{"compound": "YAgTe2", "space_group": "P3m1", "method": "DFT-PBEsol", "lowest q = 0 optical phonon frequency ν_opt (minus sign if imaginary) [1/cm]": 58.90, "lattice contribution to the c-axis thermal conductivity at 300 K [W/(m·K)]": 0.852}
{"compound": "Nb3V2Zn", "space_group": "Cmmm", "method": "DFT-HSE06", "remark": "doubtful: it relaxed to a cell whose proportions differ from the given one's by over 8%", "formation energy from the elements [eV per atom]": 0.01}
{"compound": "Ge₃Si₁₁", "space_group": "No. 160", "system": "+1.6% axial strain in the [11̄00] direction", "method": "Tersoff (force field)", "lowest q = 0 optical phonon frequency ν_opt (minus sign if imaginary) [1/cm]": 54.43}
{"compound": "CaIn₂O₄", "space_group": "No. 63", "method": "SevenNet-l3i5+D3(BJ) (machine-learned potential)", "V/N [Å3/atom]": 12.8}
{"compound": "LiMgTlF₄", "space_group": "No. 107", "method": "SevenNet-l3i5 (machine-learned potential)", "V/N [Å3/atom]": 16.1}
{"compound": "ScGaIn₂S₆", "space_group": "No. 6", "method": "DFT-PBEsol", "effective mass of electrons [m_e]": 0.37}
{"compound": "Pb₅C₄Ge", "space_group": "No. 82", "method": "PET-MAD-S 1.6 (machine-learned potential)", "B0 [GPa]": 71}
{"compound": "TiW2Ru", "space_group": "Immm", "method": "DFT-r2SCAN", "V/N [Å3/atom]": 15.2}
{"compound": "Al₂TeSe₄", "space_group": "No. 87", "system": "ε = -3% along [110], all other strain components zero", "method": "DFT-PBEsol", "E_strained − E_unstrained [meV atom⁻¹]": 3.304, "uniaxial stress (tension positive) [GPa]": -1.507}
{"compound": "Ta₄CoP", "space_group": "No. 97", "method": "DFT-PBEsol", "remark": "without LO-TO splitting", "highest Γ-point phonon frequency [1/cm]": 398}
{"compound": "VCuN", "space_group": "No. 129", "system": "at 12 gigapascals", "method": "DFT-HSE06", "remark": "without LO-TO splitting", "highest Γ-point phonon frequency [1/cm]": 606}
{"compound": "GaNbO₄", "space_group": "No. 119", "method": "SCAN+rVV10", "V/N [Å3/atom]": 12.1, "measured": "GaNbO4 (C2): volume = 12.59 Å³/atom (diffraction)"}
{"compound": "ordered Hf₀.₇₅Ti₀.₂₅RhAs", "space_group": "No. 215", "method": "AM05", "formation energy from the elements [eV per atom]": -0.94}
{"compound": "In₃GaAsN₂Sb", "space_group": "No. 8", "method": "DFT-r2SCAN", "mass per unit volume [g cm⁻³]": 6.264, "mean nearest-neighbour distance [Å]": 2.227, "lattice parameter along the a axis [Å]": 13.12, "unit-cell edge length b [Å]": 3.845, "c-axis lattice parameter [Å]": 6.818, "β (conventional cell) [degrees]": 100.1}
{"compound": "TeS₂", "space_group": "No. 5", "method": "PBEsol on HSE06 bands + SOC", "direction-averaged μe at 300 K [cm²/Vs]": 19.77, "average in-plane electron mobility at 300 K (strain plane) [cm²/Vs]": 23.02, "electron drift mobility at 300 K, perpendicular to the strain plane [cm²/Vs]": 13.25, "orientation-averaged mobility of holes at 300 K [cm²/Vs]": 51.36, "μh (strain-plane average, 300 K) [cm²/Vs]": 61.88, "component of the hole mobility tensor normal to the strained plane at 300 K [cm²/Vs]": 30.32}
{"compound": "LiInF₄", "space_group": "No. 65", "method": "DFT-PBEsol", "remark": "without LO-TO splitting", "highest Γ-point phonon frequency [1/cm]": 503}